Calculated properties

| crystal | space group | case | method | remark | result | lab value |
|---|---|---|---|---|---|---|
| SrLiAs | P63/mmc | - | LDA | - | hole mass (harmonic mean over directions) 0.260 m_e | - |
| VAu6Ni | P4/mmm | - | WC | doubtful: it includes the strain energy of another functional's geometry | energy of formation 0.10 eV per atom | - |
| ZnSnBi2 | I-42d | - | SOGGA11 | - | density of states within about 0.2 eV of the Fermi level 0.088 states/eV per atom | - |
| Al2TeO6 | P-31m | (11-20) in-plane biaxial strain of +3% | HSE | - | calculated smallest direct gap 3.281 eV; hole mass (harmonic mean over directions) 0.969 m_e; energy relative to the unstrained cell 24.30 meV/atom; mean in-plane stress, positive in tension 13.73 GPa | - |
| Li2HPSe4 | P1 | - | MS-PBEl | - | hole mass (harmonic mean over directions) 1.315 m_e | - |
| Cs3Rb2AuSbP | R3m | - | PET-OMAD-S (machine-learned potential) | - | volume 37.8 Å³ per atom | - |
| HfTa | Pm-3m | -1.5% biaxial strain in the (001) plane | HSEsol | - | calculated band gap 0.00 eV | - |
| H3S2 | P1 | - | r²SCAN+D3(BJ) | - | shear modulus (Hill average) 4.44 GPa; Young's modulus (Hill average) 11.60 GPa; Poisson's ratio (Hill average) 0.306 | - |
| Ge2CdBi2 | I4/mmm | - | PBEsol+SOC | - | volume 25.2 Å³ per atom | - |
| MnNi7 | Im-3m | fixed MnFe7 cell | HSE | - | density of states within about 0.2 eV of the Fermi level 0.336 states/eV per atom; spin polarisation near the Fermi level -33.97 %; largest spin moment on one atom 4.259 μB | - |
| COS | R3m | at 1 GPa | PET-OMat-S+D3(BJ) (machine-learned potential) | without LO-TO splitting | top optical phonon 2029 cm⁻¹ | COS (R3m): highest zone-centre phonon = 2004 cm⁻¹ (film, 65 K, infrared transmission at normal incidence) |
| Pb2SnSiSb4 | I-4 | at a pressure of 1.5 GPa | r²SCAN | - | lattice constant a 8.288 Å; lattice constant c 6.428 Å; density 7.883 g/cm³; mean distance to the nearest neighbour 2.908 Å; shortest distance from Sb to its first shell of neighbours 2.777 Å; longest distance from Sb to its first shell of neighbours 3.251 Å | - |
| AgLiWO4 | I-4 | - | PET-OMat-S (machine-learned potential) | - | elastic constant C44 15.24 GPa; Poisson's ratio (Hill average) 0.359; longitudinal speed of sound in a polycrystal 3.084 km/s; transverse speed of sound in a polycrystal 1.445 km/s; elastic Debye temperature 189.3 K | - |
| In3Ga2P5 | P4/mmm | - | GGA-PBEsol | - | density 5.216 g/cm³; mean distance to the nearest neighbour 2.477 Å; lattice constant a 3.503 Å; lattice constant c 16.57 Å; mean distance from the P site to its first shell of neighbours 3.252 Å | - |
| LiMgPdSn-type CrFeCoGe | - | - | MACE-MPA-0 (machine-learned potential) | - | volume 11.7 Å³ per atom | - |
| Sc5MnPd4 | P4/mmm | - | MS0 | - | volume 18.2 Å³ per atom | - |